Computed values

BiSb<sub>5</sub>Te<sub>9</sub> (Cm), 2D slab, 2-layer / r2SCAN+D4 / electron affinity 4.27 eV
ordered CdTe<sub>0.5</sub>Se<sub>0.5</sub> (P-4m2) / PET-MAD-S 1.6 (machine-learned potential) / transverse elastic wave velocity in the polycrystal 1.558 km s⁻¹ / Debye characteristic temperature from elastic data 164.3 K
ordered Cd<sub>0.4</sub>Zn<sub>0.6</sub>S<sub>0.6</sub>Te<sub>0.4</sub> (R3m) / r2SCAN+D4 (remark: doubtful: so small a gap may close between the k-points) / computed band-gap energy 0.07 eV
BaNi<sub>2</sub>Bi<sub>2</sub>O<sub>8</sub> (R-3) / GGA-PBE / V/N 17.1 Å3/atom
(100)-oriented SrAl<sub>4</sub> surface (I4/mmm), 6.6 Å slab / GGA-PBEsol / γ<sub>surf</sub> 0.95 J m-2
SnGeO4 (Cmmm) / DFT-LDA / bulk elastic modulus 218 GPa
(111)-oriented Ti surface (Fm-3m), 9.5 Å slab / GGA-PBE / γ<sub>surf</sub> 1.85 J m-2; vs experiment: Ti (phase not stated): mean surface energy = 1.69 J/m² (at melting point)
(110)-oriented GaP surface, 7.7 Å slab / GGA-PBEsol / mean NN distance 2.329 Å / distance between the top and bottom atomic planes of the slab 6.212 Å / shortest interatomic distance 2.317 Å
(010)-oriented Pb<sub>6</sub>S<sub>5</sub>Se surface (C2/m), 12.6 Å slab / GGA-PBEsol / E<sub>vac</sub> − E<sub>VBM</sub> 4.51 eV
TaMoS<sub>4</sub>, 2D slab / GGA-PBEsol / density of states N(E) averaged over approximately E<sub>F</sub> ± 0.4 eV 0.428 states/eV per atom
WSSe, neutral V<sub>S</sub> center in a sheet, periodic cell with 36 atoms / HSE (remark: doubtful) / electron affinity 3.54 eV
(001)-oriented baddeleyite-type TiO<sub>2</sub> surface, 7.4 Å slab / GGA-PBEsol (remark: doubtful: the reference from which the result counts may be unsound) / γ<sub>surf</sub> 0.87 J m-2; vs experiment: TiO2 (rutile, P42/mnm): mean surface energy = 2.2 J/m² (anhydrous surface)
(101)-oriented RuNiSi<sub>4</sub> surface (P4/mmm), 6.4 Å slab / PW91 (remark: doubtful: it includes the strain energy of another functional's geometry) / γ<sub>surf</sub> 1.14 J m-2
InGa3Se3S (P3m1) / PBE+D3(BJ) / Voigt–Reuss–Hill shear modulus 17.96 GPa / E<sub>Hill</sub> 44.99 GPa / elastic stiffness coefficient c<sub>11</sub> 85.84 GPa / elastic stiffness coefficient c<sub>12</sub> 23.48 GPa
Li<sub>2</sub>N<sub>2</sub>SO<sub>5</sub> (C2) / DFT-LDA / V/N 10.7 Å3/atom
TaWN<sub>2</sub> (Cm) / PET-OMat-S (machine-learned potential) / V/N 12.5 Å3/atom
(11-20)-oriented Nb<sub>2</sub>CN surface (P3m1), 8.3 Å slab / GGA-PBE / electron work function 3.84 eV
(100)-oriented ordered Ga<sub>0.6</sub>Al<sub>0.4</sub>P<sub>0.4</sub>As<sub>0.6</sub> surface (Imm2), 4.0 Å slab / GGA-PBE / E<sub>vac</sub> − E<sub>VBM</sub> 5.53 eV
ordered YIn<sub>0.5</sub>Ga<sub>0.5</sub>AlN<sub>3</sub> (P1), neutral V<sub>N</sub> center (site 1 of 6), periodic cell with 36 atoms / GGA-PBE / maximum displacement of a host atom from its unrelaxed position 0.422 Å
MgBC (P-6m2) / PET-OMAD-S (machine-learned potential) / V/N 8.5 Å3/atom
YTaO4 (P21), (100) surface, 5.2 Å film / RPBE / E<sub>vac</sub> − E<sub>VBM</sub> 6.38 eV
TiSn<sub>3</sub>S<sub>7</sub>Se (Cm), 2D slab, 2-layer / r2SCAN+rVV10 (remark: doubtful) / E<sub>vac</sub> − E<sub>VBM</sub> 6.80 eV
ordered In<sub>0.6</sub>Al<sub>0.4</sub>As<sub>0.4</sub>Sb<sub>0.6</sub> (Imm2) / PET-OMat-S (machine-learned potential) / V/N 31.1 Å3/atom
TiSi<sub>4</sub>C<sub>5</sub> (R3m) / GGA-PBEsol / computed largest gap near E<sub>F</sub> 0.892 eV / computed E<sub>LUMO</sub> − E<sub>HOMO</sub> 0.892 eV
Fe4Co (I4/mmm), (001) surface, 21.1 Å film / r2SCAN+rVV10 / electron work function 3.86 eV
(10-11)-oriented Cu<sub>4</sub>Al surface (R-3m), 6.8 Å slab / SevenNet-0 (machine-learned potential) / γ<sub>surf</sub> 1.28 J m-2
Fe<sub>2</sub>CoNi (P4/mmm) / GGA-PBE / V/N 11.5 Å3/atom
MoSSe (P-6m2), Ta<sub>Mo</sub> center (next to 6 S), substituted fraction x = 1/8 / r2SCAN+D3(BJ) / a-axis lattice constant 3.261 Å / lattice constant c 12.51 Å / average distance from the impurity site to the 6 nearest atoms 2.444 Å / relative change in mean atomic volume 0.507 %
MgSiO<sub>3</sub> (C2/m) / rigid-ion Morse (force field) / V/N 10.2 Å3/atom; vs experiment: MgSiO3 (Pbca): volume = 10.43 Å³/atom (diffraction)
GaAl<sub>2</sub>N<sub>3</sub> (P3m1), Cd<sub>Ga</sub> center (site 2 of 2), substituted fraction x = 1/8 / GGA-PBE / ΔE<sub>sub</sub> 3.99 eV
ZnIn<sub>2</sub>Se<sub>4</sub> (Aem2) / GGA-PBEsol / effective mass of electrons 0.09 m_e
Na2SrCdSb2 (Pmc21), neutral Cd-on-Sr antisite, 24-atom cell, from the pure elements / DFT-LDA (remark: doubtful: it includes the strain energy of another functional's geometry) / energy of formation 3.11 eV